DFT results

PuPa2SrO8 [I-4m2] was studied in HSE06, where its theoretical smallest direct band-gap energy Eg,dir equals 2.89 eV.

When B (Pnnm) is measured, the band gap is 2.1 eV (near-infrared and optical absorption edge). Within r2SCAN, gamma-elemental boron is found to have a theoretical smallest direct band-gap energy Eg,dir of 1.83 eV.

Experimentally, TiO2 (anatase, I41/amd) has a smallest direct gap of 3.5 eV. titanium(IV) oxide(H) was studied in r2SCAN, where its theoretical smallest direct band-gap energy Eg,dir equals 3.08 eV.

AlY3O6 [Cmc2_1] was studied in HSE06, where its theoretical smallest direct band-gap energy Eg,dir equals 6.21 eV and its theoretical fundamental gap including spin–orbit effects equals 6.07 eV.

Ti4O7 (tetratitanium heptaoxide) [C2/m] was studied in HSE06, where its theoretical smallest direct band-gap energy Eg,dir equals 2.34 eV.

Within HSE06, URbCs2Cl6 [Pmmn] is found to have a theoretical smallest direct band-gap energy Eg,dir of 2.61 eV.

Rb3OsO4(OH)2 [P21/m] was studied in HSE06, where its theoretical smallest direct band-gap energy Eg,dir equals 2.13 eV.

Within HSE06, Y(SeO3)Br [Pnma] is found to have a theoretical smallest direct band-gap energy Eg,dir of 5.56 eV and a theoretical fundamental gap including spin–orbit effects of 5.47 eV.